## InSbSTe2 in R3m, No. 160
PBE+D3(BJ) results
volume: 28.2 Å³/atom

## Cd3Zn2Se4Te in Cm, No. 8
PET-MAD-S 1.6 (machine-learned potential) results
volume: 27.4 Å³/atom

## zinc-blende AlAs in F-43m, No. 216
DFT (PBEsol) results
volume: 22.9 Å³/atom
experiment: volume = 22.67 Å³/atom (diffraction)

## chalcopyrite AgGaS2
DFT (PBE) results
volume: 22.3 Å³/atom
experiment: volume = 21.15 Å³/atom (diffraction)

## In2PAs in P-4m2, No. 115
SevenNet-l3i5 (machine-learned potential) results
volume: 28.0 Å³/atom

## ZnWO4 in C2/c, No. 15
DFT-LDA results
volume: 11.2 Å³/atom
experiment: ZnWO4 (P2/c): volume = 11.07 Å³/atom (293 K, diffraction)

## Sn2PbSi5 in Pm, No. 6
DFT-LDA results
volume: 24.6 Å³/atom

## PdCd3 in Pm-3m, No. 221
DFT (PBEsol) results
volume: 18.1 Å³/atom

## YSc3In2N6 in Pmm2, No. 25
PET-OMat-S (machine-learned potential) results
volume: 12.6 Å³/atom

## MgCo6Si5Ge in P-6m2, No. 187
DFT (PBEsol) results
volume: 11.8 Å³/atom

## FeNiHfTiO6 in R3
DFT (PBEsol) results
volume: 10.6 Å³/atom

## SnSi7 in Pm, No. 6
DFT (PBEsol) results
volume: 21.6 Å³/atom

## MgCdSTe in R3m, No. 160
DFT-LDA results
volume: 27.9 Å³/atom

## Al3GaN4 in P-43m
DFT (PBE) results
volume: 10.9 Å³/atom

## Mg2Al3InS8 in R-3m, No. 166
DFT (PBE) results
volume: 20.1 Å³/atom

## TiAlO3 in R3c, No. 161
DFT-LDA results
volume: 9.2 Å³/atom

## InAlSb2 in R3m, No. 160
PET-MAD-S 1.6 (machine-learned potential) results
volume: 32.1 Å³/atom

## quartz (SiO2) in P3221, No. 154
DFT (PBEsol) results
volume: 12.8 Å³/atom
experiment: volume = 12.57 Å³/atom (diffraction)

## 2H-NbS2
PBE+D3(BJ) results
volume: 18.7 Å³/atom

## Sb2Se3 in Pnma, No. 62
rev-vdW-DF2 results
volume: 28.6 Å³/atom
experiment: volume = 26.92 Å³/atom (diffraction)

## CeHfO4 in P4/mmm, No. 123
DFT (PBEsol) results
volume: 11.8 Å³/atom

## NbPO5 in P4/nmm
PW91 results
volume: 12.4 Å³/atom
experiment: NbPO5 (P4/n): volume = 11.97 Å³/atom (diffraction)

## epsilon-Ag3Sn in Pmmn, No. 59
DFT (PBE) results
volume: 19.4 Å³/atom
experiment: volume = 18.49 Å³/atom (diffraction)

## epsilon-InSe in P-6m2, No. 187
PBE+D3(BJ) results
volume: 29.2 Å³/atom